trigonal TiS2 (P-3m1), (0001) plane strained biaxially by -3%; PBE+D3(BJ); volume: 17.1 Å³ per atom [expt.: unstrained TiS2 (P-3m1): volume 18.96 Å³/atom (diffraction)]